Simulation summary

Crystal; Space group; Case; Functional; Remark; Result; experiment
trigonal BaPdBiO6; No. 149; -; GGA-PBEsol; -; DOS within ~0.2 eV of EF 0.964 states/eV per atom; -
Hf2Mo3N4; P-3m1; -; GGA-PBEsol; -; DOS within ~0.2 eV of EF 0.450 states/eV per atom; -
tetragonal vanadium monosulfide; No. 109; -; GGA-PBEsol; -; "DOS within ~0.2 eV of EF 0.849 states/eV per atom; Fermi velocity averaged over the Fermi surface 2.775 10⁵ m/s; G_Hill 118.9 GPa; Young's modulus (Voigt–Reuss–Hill average) 294.4 GPa; elastic constant C11 362.9 GPa; elastic constant C12 114.0 GPa"; -
Ta2TiSiC4; P3m1; +2% biaxial strain in the (10-10) plane; N12; -; "DOS within ~0.2 eV of EF 0.499 states/eV per atom; energy difference ΔE with respect to the unstrained lattice 9.090 meV per atom; ⟨σ∥⟩ (tension positive) 5.952 GPa"; -
IrRu7; Fm-3m; -; r²SCAN; -; DOS within ~0.2 eV of EF 0.956 states/eV per atom; -
trigonal BaPbRu2O6; No. 156; -; GGA-PBEsol; -; DOS within ~0.2 eV of EF 0.685 states/eV per atom; -
trigonal PdNi3Au3In3; No. 156; (0001) biaxial strain, ε∥ = -2.4%, ε⊥ = 0; AM05; -; DOS within ~0.2 eV of EF 0.508 states/eV per atom; -
orthorhombic manganese tetraboride; No. 71; biaxial ε∥ = +0.5%, (001) plane; OFR2; -; "DOS within ~0.2 eV of EF 0.120 states/eV per atom; spin polarisation of the electronic states near the Fermi level -20.79 %; largest on-site spin moment 0.624 μ_B"; -
rhombohedral Pt3Cu2; No. 166; pressure: 20 GPa; r²SCAN; -; DOS within ~0.2 eV of EF 0.702 states/eV per atom; -
Sn3Sb; I-42d; -; r2SCAN+rVV10; -; DOS within ~0.2 eV of EF 0.447 states/eV per atom; -
Sr2Cu2SnGe3; Amm2; -; GGA-PBEsol; -; "DOS within ~0.2 eV of EF 0.346 states/eV per atom; G_Hill 34.75 GPa; Young's modulus (Voigt–Reuss–Hill average) 88.24 GPa; νH 0.270; polycrystalline longitudinal sound velocity 4.207 km/s; S-wave velocity of the polycrystalline material 2.363 km/s"; -
tetragonal YScSb; No. 129; -; r²SCAN; -; "DOS within ~0.2 eV of EF 0.817 states/eV per atom; G_Hill 45.87 GPa; Young's modulus (Voigt–Reuss–Hill average) 114.2 GPa; elastic constant C11 119.2 GPa; elastic constant C12 58.06 GPa; elastic constant C13 39.97 GPa"; -
trigonal SnVMoS6; No. 156; -; DFT-LDA; -; "DOS within ~0.2 eV of EF 0.356 states/eV per atom; spin polarisation of the electronic states near the Fermi level 17.42 %; largest on-site spin moment 0.833 μ_B"; -
Ba2NiCuAs2; P-6m2; on the lattice of Sr2NiCuAs2; r²SCAN; -; DOS within ~0.2 eV of EF 0.579 states/eV per atom; -
V4Pd; Fmmm; at 8 GPa; r²SCAN; -; DOS within ~0.2 eV of EF 1.133 states/eV per atom; -
trigonal Ge3S2Te4; No. 156; keeping the Hf3S2Te4 lattice; HSE06+D3(BJ); -; DOS within ~0.2 eV of EF 0.361 states/eV per atom; -
L12 Pt3Ag; Pm-3m; -; HSE; doubtful; DOS within ~0.2 eV of EF 0.545 states/eV per atom; -
Zr2Pd7; C2/m; on the lattice of Zr2Ni7; r²SCAN; -; DOS within ~0.2 eV of EF 0.516 states/eV per atom; -
tetragonal TiCu5As; No. 123; -; HSE; -; DOS within ~0.2 eV of EF 0.443 states/eV per atom; -
Heusler FeCo2Ge; Fm-3m; -; LAK; -; "DOS within ~0.2 eV of EF 0.146 states/eV per atom; spin polarisation of the electronic states near the Fermi level 99.53 %; largest on-site spin moment 3.131 μ_B"; -
tetragonal Co2MnGa; No. 123; initial structure: P4/mmm, variant 1; GGA-PBEsol; -; "DOS within ~0.2 eV of EF 0.696 states/eV per atom; Fermi velocity averaged over the Fermi surface 2.445 10⁵ m/s; spin polarisation of the electronic states near the Fermi level 80.69 %; G_Hill 95.29 GPa; Young's modulus (Voigt–Reuss–Hill average) 248.6 GPa; elastic constant C11 281.9 GPa"; -
Zr2B3; Cmcm; +2% uniaxial strain along [001]; HSE; -; "DOS within ~0.2 eV of EF 0.246 states/eV per atom; energy difference ΔE with respect to the unstrained lattice 6.795 meV per atom; σ (uniaxial, tension positive) 9.544 GPa"; -
Mg3Ag4Al; I4/mmm; on the lattice of Mg3Pd4Al; HSE; -; DOS within ~0.2 eV of EF 0.189 states/eV per atom; -
orthorhombic TaNbRu2Co4; No. 25; -; GGA-PBEsol; -; DOS within ~0.2 eV of EF 1.069 states/eV per atom; -
hexagonal UFe3B2; No. 191; -; PBEsol+SOC; -; DOS within ~0.2 eV of EF 0.675 states/eV per atom; -
WIrCoCu; F-43m; -; PBEsol+SOC; -; "DOS within ~0.2 eV of EF 0.634 states/eV per atom; largest on-site spin moment 0.897 μ_B; largest absolute orbital contribution to an atom's magnetic moment 0.028 μ_B"; -
tetragonal Pt4NiCu5; No. 123; (001) biaxial strain, ε∥ = +2%, ε⊥ = 0; DFT-LDA; doubtful; "DOS within ~0.2 eV of EF 1.119 states/eV per atom; spin polarisation of the electronic states near the Fermi level -21.27 %; largest on-site spin moment 0.322 μ_B"; -
trigonal CuZnInO3; No. 156; -; LDA+U; -; DOS within ~0.2 eV of EF 0.507 states/eV per atom; -
orthorhombic Ba2ZnAl; No. 44; -; optB88-vdW; doubtful: the k-mesh, or the interpolation on it, may be too coarse; "DOS within ~0.2 eV of EF 0.748 states/eV per atom; Fermi velocity averaged over the Fermi surface 3.661 10⁵ m/s"; -
trigonal CaMn2Sb2; No. 164; -; HSE; not the ground state; "DOS within ~0.2 eV of EF 0.315 states/eV per atom; spin polarisation of the electronic states near the Fermi level -24.19 %; largest on-site spin moment 4.287 μ_B"; ordered moment 3.38 μB (for Mn, by neutron diffraction, on a powder, where another study found 2.8 μB)
tetragonal CuFeBi; No. 129; -; GGA-PBEsol; -; "DOS within ~0.2 eV of EF 0.405 states/eV per atom; spin polarisation of the electronic states near the Fermi level -8.71 %; largest on-site spin moment 2.468 μ_B; orbital magnetic moment μL of the most magnetic species 0.116 μ_B"; -
trigonal Mo3Co4Sn2; No. 164; -; SCAN+rVV10; -; "DOS within ~0.2 eV of EF 0.497 states/eV per atom; spin polarisation of the electronic states near the Fermi level 35.01 %; largest on-site spin moment 1.620 μ_B"; -